DFT results

compound; space group; case; functional; remark; top zone-centre optical mode [cm-1]; lab value
B4N2PAs; P3m1; [11-20], [0001] shear strain component = +1.5%; PET-MAD-S 1.6 (machine-learned potential); without LO-TO splitting; 1007; -
V4PdZn; P4/mmm; on the lattice of V4NiZn; PBEsol; without LO-TO splitting; 344; -
CoMoCu; P4/nmm; on the lattice of TiMoCu; r²SCAN; without LO-TO splitting; 226; -
silver bromide AgBr3; R-3m; -; LDA; "doubtful: it relaxed to a cell whose proportions differ from the given one's by over 8%; without LO-TO splitting"; 184; -
HgBe3Te4; Amm2; -; PBEsol; without LO-TO splitting; 480; -
NiAs-type aluminium arsenide; P63/mmc; (0001) plane strained biaxially by +2.4%; PET-MAD-S 1.6 (machine-learned potential); without LO-TO splitting; 393; unstrained AlAs (zinc blende, F-43m): highest zone-centre phonon 363 cm⁻¹ (Raman)
zinc indium chloride ZnIn2Cl4; C2/m; -; LDA; without LO-TO splitting; 284; -
Cd7S4Se3; R3m; -; Stillinger-Weber (force field); without LO-TO splitting; 372; -